formula; space group; system; theory; remark; result; lab value
AlGaN2(11-20) surface; No. 166; film thickness 4.4 Å; MACE-MPA-0 (machine-learned potential); -; γ_surf 2.09 J m⁻²; -
MgTe(10-10) surface; No. 186; film thickness 3.9 Å; LAK; doubtful: it includes the strain energy of another functional's geometry; γ_surf 0.31 J m⁻²; -
CuPt-ordered Ga2PAs(11-20) surface; -; film thickness 5.8 Å; HSE06@PBE; -; electron affinity 4.73 eV; -
AuPd2; No. 71; neutral Pd_Au center, cell size N_atoms = 27; r2SCAN; doubtful; electronic density of states near the Fermi level (within about 0.4 eV) 1.032 states/eV per atom; -
NbTaVC3; No. 156; neutral v_Nb center, cell size N_atoms = 24; WC; -; electronic density of states near the Fermi level (within about 0.4 eV) 0.343 states/eV per atom; -
Sn2TiS3Se3; No. 156; -; LDA; -; "electronic density of states near the Fermi level (within about 0.4 eV) 0.178 states/eV per atom; Hill-averaged shear modulus GH 25.42 GPa; isotropic Young's modulus in the Voigt–Reuss–Hill (VRH) scheme 63.26 GPa; elastic stiffness coefficient c11 133.8 GPa; elastic stiffness coefficient c12 34.90 GPa; elastic stiffness coefficient c13 19.01 GPa"; -
VMo2GeSi5; Cm; -; SevenNet-0 (machine-learned potential); -; lowest zone-center optical phonon frequency (negative if imaginary) 99.96 cm⁻¹; -
hcp Pt(11-20) surface; No. 194; film thickness 8.3 Å; PW91; -; electronic density of states near the Fermi level (within about 0.2 eV) 2.145 states/eV per atom; -
Sn3GeO4; No. 4; ultrathin sheet, 1-layer-thick film; rev-vdW-DF2; -; energy of cleavage 0.31 J m⁻²; -
graphite (C); P63/mmc; sheet, 1 layer; LDA; doubtful; workfunction 4.48 eV; C (graphene monolayer, P63/mmc): work function = 4.4 eV (monolayer, UPS)
InGa3Se3S; P3m1; neutral Ga-on-In antisite, 32-atom cell; HSE06@PBE; -; "theoretical largest energy gap near the Fermi level 1.431 eV; theoretical energy separation between the highest filled and lowest empty states 1.431 eV"; -
RuZrSr2O6; No. 87; -; HSE06; -; max. atomic spin moment ms 1.510 μ_B; -
TlYBr4(010) surface; No. 65; film thickness 20.9 Å; PET-MAD-S 1.6 (machine-learned potential); -; γ_surf 0.04 J m⁻²; -
FeRu; Fd-3m; (001) surface, 5.5 Å film; PBEsol; not the ground state; magnetic moment 1.12 Bohr magnetons per atom; -
VHfO4(010) surface; No. 65; film thickness 10.0 Å; revPBE; -; "electronic density of states near the Fermi level (within about 0.2 eV) 0.339 states/eV per atom; max. atomic spin moment ms 1.309 μ_B"; -
full-Heusler MnNi2Sb; -; Li_Ni center, 25% Li doping; LDA; -; "electronic density of states near the Fermi level (within about 0.4 eV) 0.526 states/eV per atom; spin polarisation near the Fermi level -16.58 %; cell spin magnetic moment 8.245 μ_B; max. atomic spin moment ms 3.562 μ_B"; -
Pb12CaSr3; No. 229; -; PBEsol; doubtful: it includes the strain energy of another functional's geometry; excess enthalpy over a mechanical mixture of Pm-3m SrPb3 and Pm-3m CaPb3 0.468 meV per atom; -
SnGeO4(100) surface; No. 119; film thickness 3.9 Å; r2SCAN; -; theoretical minimum direct band gap 2.919 eV; -
AuPt3(001) surface; No. 15; film thickness 6.9 Å; PW91; -; electronic density of states near the Fermi level (within about 0.2 eV) 1.552 states/eV per atom; -
α-Ta2C; No. 164; -; PBEsol; doubtful; avg. Fermi velocity vF 4.029 10⁵ m/s; -
Mo2W2S7Se; No. 8; Sb_S center (site 4 of 7), 1 of 14 replaced; PBE+D3(BJ); -; "a-axis length 25.36 Å; b-axis length 3.174 Å; c 5.495 Å; average distance from the dopant site to its 3 nearest neighbors 2.781 Å; ΔV_atom/V_atom 1.942 %"; -
Al5P4As; No. 160; -; LDA; -; theoretical band gap Eg 1.31 eV; -
AlGaAsN; No. 8; -; PET-OMAD-S (machine-learned potential); -; volume 15.7 Å^3/atom; -
In; -; (001)-cut slab, slab thickness of about 11 Å; r2SCAN; -; workfunction 4.13 eV; -